Compound  Symmetry  Case  Functional  Remark  Result  experiment
CrFeB₂ (010) surface  Pmc2₁, No. 26  12.2 Å thin film  DFT (PBEsol)  -  specific surface energy 3.68 J/m²  -
cubic SrTiO₃  Pm3̄m, No. 221  neutral vacancy on the Sr sublattice (V(Sr)), vs. pure elements, 35 atoms/cell  vdW-DF-cx  doubtful: it includes the strain energy of another functional's geometry  ΔEf 9.46 eV  -
ordered Ge₀.₁₂₅Si₀.₈₇₅  R3, No. 146  Bi on the Ge site (Bi(Ge)), 1/4 substitution  DFT (PBE)  -  ΔE_sub 1.07 eV  -
C40 MoSi₂ (0001) surface  -  11.0 Å thin film  DFT (r2SCAN)  -  nearest-neighbor distance averaged over all atoms 2.501 Å; height difference between the highest and lowest nuclei in the film 8.840 Å; minimum atomic pair distance r_min 2.442 Å  -
ordered Hf₀.₅Ti₀.₅N (010) surface  Pmmn, No. 59  6.6 Å thin film  DFT (r2SCAN)  -  WF 2.32 eV  -
Mg2SSe  R3m  neutral H interstitial, 32-atom cell  DFT-LDA  doubtful  calculated largest energy gap near the Fermi level 1.030 eV  -
ZrNCl  R3̄m, No. 166  -  hybrid DFT (HSE06)  -  calculated band-gap energy 2.78 eV  band gap = 2.5 eV
CdSnI₃Br  Cm, No. 8  freestanding sheet, number of layers: 2  PBE0@PBE  doubtful  valence band maximum below the vacuum level 6.57 eV  -
CoPdNi  -  (11-20) film, about 8 Å thick, with Fe for the outermost Pd  DFT (r2SCAN)  -  near-Fermi-level density of states (DOS, window half-width ≈ 0.2 eV) 0.881 states/eV per atom; spin polarisation near the Fermi level -64.63 %; highest spin moment of any atom 3.321 Bohr magnetons  -
Ti₄InC₂Sb  P6̄m2, No. 187  neutral vacancy on the Ti sublattice (V(Ti)) (site 2 of 2), 32-site supercell  DFT (r2SCAN)  -  near-Fermi-level density of states (DOS, window half-width ≈ 0.4 eV) 0.501 states/eV per atom  -
WTe₂  Pmn2₁, No. 31  freestanding sheet, number of layers: 2  DFT-LDA  doubtful: the result may have an error that comes from the set-up or the analysis  WF 4.67 eV  WTe2 (Pmn21): work function = 4.9 eV ((001) face, laser ARPES)
Ru₂FePb  Fm3̄m, No. 225  -  DFT (PBEsol)  -  cell volume per atom 15.2 A^3/atom  -
ErP  Fm3̄m, No. 225  -  DFT (PBE)  doubtful  near-Fermi-level density of states (DOS, window half-width ≈ 0.4 eV) 2.358 states/eV per atom; spin polarisation near the Fermi level -85.75 %  -
ordered Cs₀.₅Rb₀.₅InTe₂  C2, No. 5  As on the Te site (As(Te)) (site 2 of 2), 1/16 substitution  r2SCAN+D3(BJ)-ATM  doubtful: it includes the strain energy of another functional's geometry  ΔE_sub 1.70 eV  -
WReO₆  P4/mmm, No. 123  -  DFT (PBE)  doubtful  near-Fermi-level density of states (DOS, window half-width ≈ 0.4 eV) 0.175 states/eV per atom  -
pyrite-type MgTe₂ (111) surface  -  8.2 Å thin film  DFT (PBE)  -  WF 4.78 eV  -